First-principles data

Sr2Pd4P3 (strontium palladium phosphide) in I-4m2, No. 119
functional: PET-OMat-S (machine-learned potential)
volume: 19.3 Å³ per atom

rock-salt ZrN in Fm-3m
functional: r²SCAN
volume: 12.1 Å³ per atom
experimental value: volume 11.99 Å³/atom (diffraction)

ZrNb2C2 (zirconium niobium carbide) in Immm, No. 71
functional: PET-OMAD-S (machine-learned potential)
volume: 13.8 Å³ per atom

Zr2TaSe6 (zirconium tantalum selenide) in R-3, No. 148
functional: r2SCAN+rVV10+SOC
volume: 24.2 Å³ per atom

Sc-Ni-Cu compound ScNiCu in Cmcm, No. 63
functional: PET-OMat-S (machine-learned potential)
volume: 14.8 Å³ per atom

ordered Sn0.5Si0.5O2 in Cmmm, No. 65
functional: MACE-MPA-0 (machine-learned potential)
volume: 10.2 Å³ per atom

In3TaO4 (indium tantalum oxide) in Imm2, No. 44
functional: GGA-PBEsol
volume: 18.0 Å³ per atom

Pt-Au-Cu compound PtAu5Cu6 in Immm, No. 71
functional: r²SCAN
volume: 14.3 Å³ per atom